First-principles data

Zr-Cu-Al compound ZrCuAl [P-6m2]
functional: SevenNet-0 (machine-learned potential)
remark: doubtful
volume per atom: 17.0 Å³/atom

Ag2CdSiSe3Te [Cm], (100) plane strained biaxially by +1.5%
functional: PET-OMAD-S (machine-learned potential)
volume per atom: 26.7 Å³/atom

calcium cadmium oxide (Ca3CdO4) [Pmmm], (001) plane strained biaxially by -1%
functional: r²SCAN+D3(BJ)-ATM
volume per atom: 13.2 Å³/atom

tantalum molybdenum nitride (Ta2MoN3) [R32], +2% strain applied along the [0001] axis
functional: HSE
volume per atom: 10.5 Å³/atom

Sc2Cu2S2TeSe [Cm]
functional: GAM
volume per atom: 22.4 Å³/atom

Sc3AsS2 [Immm]
functional: GGA-PBEsol
volume per atom: 18.0 Å³/atom

LiAlSe2O8 [C2/m]
functional: GGA-PBEsol
volume per atom: 11.8 Å³/atom

α-titanium [P6_3/mmc], (10-10) plane strained biaxially by +0.5%
functional: r²SCAN
volume per atom: 17.4 Å³/atom
measured: unstrained Ti (P63/mmc): volume 17.64 Å³/atom (diffraction)